First-principles data

MACE-MPA-0 (machine-learned potential) predicts that cubic Cs$_{2}$LuAgBr$_{6}$ (Fm-3m) has a compression modulus of 21 GPa.

r²SCAN gives rhombohedral SrLaBiS (R3m) a calculated band gap of 0.30 eV.

BEEF-vdW predicts that tetragonal vanadyl molybdate (P4/n) (remark: doubtful: it relaxed to a cell whose proportions differ from the given one's by over 8%) has a total magnetic moment per atom of 0.14 Bohr magnetons per atom.

HSE06+D3 gives rhombohedral diarsenic triselenide (R-3m) a lattice constant a of 3.742 Å, a cell length c of 28.18 Å, a density ρ of 5.636 g cm⁻³, an average distance from each atom to its closest neighbor of 2.633 Å, a distance from selenium to the closest atom in its first coordination shell of 2.597 Å and a maximum first-shell Se–neighbour separation r$_{max}$ of 2.774 Å. Experiment gives As2Se3 (amorphous) a density of 4.6 g/cm³.

mBEEF gives monoclinic Mg$_{2}$Rh (C2/c) a V/N of 16.2 A^3/atom.

r²SCAN gives monoclinic Rh$_{3}$Cu$_{6}$InSn$_{2}$ (C2/m) (+1.5% [010]/[100] shear strain) (remark: without LO-TO splitting) a highest optical phonon frequency at Γ of 234 cm⁻¹.

r²SCAN gives tetragonal Au$_{3}$Sb (I4/mmm) a calculated band gap of 0.00 eV.

r²SCAN predicts that rhombohedral MgCdZn$_{3}$S$_{5}$ (R3m) (-2% (0001) biaxial strain) has a static ε$_{r}$ of 8.0.

PBEsol gives tetragonal Ta$_{2}$Nb$_{4}$Mo$_{3}$W$_{3}$ (I4/mmm) a DOS within ~0.4 eV of E$_{F}$ of 0.719 states/eV per atom, a VRH shear modulus G of 88.17 GPa, an isotropic Young's modulus in the Voigt–Reuss–Hill (VRH) scheme of 236.3 GPa, a highest Γ-point phonon frequency of the simulation cell of 250.2 cm⁻¹, a mixing energy relative to TaNb$_{2}$Mo$_{3}$ and TaNb$_{2}$W$_{3}$ in the P4/mmm structure of 0.725 meV/atom and a Poisson's ratio (Voigt–Reuss–Hill average) of 0.340.

PBEsol predicts that LuCoSi (P4/nmm) (remark: without LO-TO splitting) has a highest optical phonon frequency at Γ of 376 cm⁻¹.

HSE06 predicts that orthorhombic CdMg$_{4}$S$_{2}$Se$_{3}$ (Imm2) has an enthalpy of formation of -1.34 eV per atom.

N12 gives tetragonal ordered MgSe$_{0.5}$Te$_{0.5}$ (P4/mmm) a directionally averaged hole effective mass (harmonic mean) of 0.469 m0, a VRH shear modulus G of 37.40 GPa, an isotropic Young's modulus in the Voigt–Reuss–Hill (VRH) scheme of 91.43 GPa, an elastic tensor component C$_{11}$ of 104.3 GPa and an elastic tensor component C$_{12}$ of 32.41 GPa.

SevenNet-0 (machine-learned potential) predicts that Rb4SeSO6 (#156) has a VRH shear modulus G of 4.80 GPa, an isotropic Young's modulus in the Voigt–Reuss–Hill (VRH) scheme of 13.26 GPa, an elastic tensor component C$_{11}$ of 39.22 GPa, an elastic tensor component C$_{12}$ of 16.28 GPa, an elastic tensor component C$_{13}$ of 11.67 GPa and an elastic tensor component C$_{33}$ of 21.25 GPa.

r²SCAN gives ilmenite-type zinc tin trioxide (R-3) (-1.5% (0001) biaxial strain) a V/N of 11.2 A^3/atom.

PBEsol predicts that PbCdSSe (P3m1) has a calculated minimum direct band gap of 1.335 eV.

SOGGA gives rhombohedral TiNbC (R3m) a resistivity–mean free path product in the basal plane of 11.31 10⁻¹⁶ Ω m² and a ρλ along the c-axis of 8.235 10⁻¹⁶ Ω m².

HSE06 gives hexagonal La$_{2}$Ni$_{2}$SiAs (P-6m2) a DOS within ~0.2 eV of E$_{F}$ of 0.324 states/eV per atom.

PBEsol gives Li2MgCdSb2 (P-4m2) a compression modulus of 41 GPa.

PBEsol predicts that orthorhombic Cd$_{2}$MgSe$_{2}$Te (Immm) (remark: without LO-TO splitting) has a highest optical phonon frequency at Γ of 218 cm⁻¹.

SevenNet-0 (machine-learned potential) predicts that rhombohedral Mg$_{2}$Zn$_{3}$S$_{4}$Te (R3m) has a wavenumber of the lowest-lying optical phonon at the Brillouin zone centre (negative if imaginary) of 25.13 cm⁻¹.

r²SCAN gives cubic MgRhNiIn (F-43m) a DOS within ~0.2 eV of E$_{F}$ of 0.538 states/eV per atom and an avg. Fermi velocity v$_{F}$ of 4.572 10⁵ m/s.

HISS predicts that cubic BaSrAgBi (F-43m) (+3% (111) biaxial strain) has a calculated band gap of 0.24 eV.

HSE06 gives orthorhombic titanium monosulphide (Cmcm) a V/N of 14.4 A^3/atom. As measured, TiS (R-3m) has a volume of 14.86 Å³/atom (diffraction).

HSE06 predicts that tetragonal Hf$_{2}$PdSb$_{3}$ (P-4m2) has a wavenumber of the lowest-lying optical phonon at the Brillouin zone centre (negative if imaginary) of 49.16 cm⁻¹.

PBEsol predicts that Hf6Al3C2N (C2/m) has a DOS within ~0.4 eV of E$_{F}$ of 0.320 states/eV per atom, a VRH shear modulus G of 86.25 GPa, an isotropic Young's modulus in the Voigt–Reuss–Hill (VRH) scheme of 215.7 GPa, a highest Γ-point phonon frequency of the simulation cell of 645.6 cm⁻¹, a mixing energy relative to Hf$_{2}$AlN and Hf$_{2}$AlC in the R-3m structure of -15.73 meV/atom and a Poisson's ratio (Voigt–Reuss–Hill average) of 0.251.

HSE06 predicts that cubic LiAgZnIn (F-43m) (constrained to the PdAgZnIn lattice) has a calculated band gap of 0.00 eV.

r²SCAN gives orthorhombic In$_{2}$Ga$_{2}$AlAs$_{5}$ (Imm2) a density ρ of 5.136 g cm⁻³, an average distance from each atom to its closest neighbor of 2.491 Å, a lattice constant a of 4.127 Å, a lattice parameter b of 20.64 Å, a cell length c of 5.849 Å and a mean bond length between the As site and its 4 nearest neighbours of 2.532 Å.

LDA gives tetragonal RbInS$_{2}$ (I-4m2) a directionally averaged hole effective mass (harmonic mean) of 1.117 m0.

HSE06 predicts that monoclinic GeCO$_{2}$Cl (C2/m) has a calculated minimum direct band gap of 3.825 eV.

HSE06 gives SrTaO3 (Imma) a V/N of 13.0 A^3/atom.

PET-MAD-S 1.6 (machine-learned potential) gives GaAl2N3 (Immm) (-1.6% uniaxial strain along [010]) an average κ$_{L}$ at 300 K of 21.13 W/mK and a Tr(κ$_{L}$)/3 at 300 K with zero isotopic mass variance of 21.30 W/mK.

PET-OMAD-S+D3(BJ) (machine-learned potential) predicts that MgCd4Te5 (I-4) has a VRH shear modulus G of 11.67 GPa, an isotropic Young's modulus in the Voigt–Reuss–Hill (VRH) scheme of 32.16 GPa, an elastic tensor component C$_{11}$ of 56.08 GPa, an elastic tensor component C$_{12}$ of 35.73 GPa, an elastic tensor component C$_{13}$ of 39.31 GPa and an elastic tensor component C$_{33}$ of 52.19 GPa.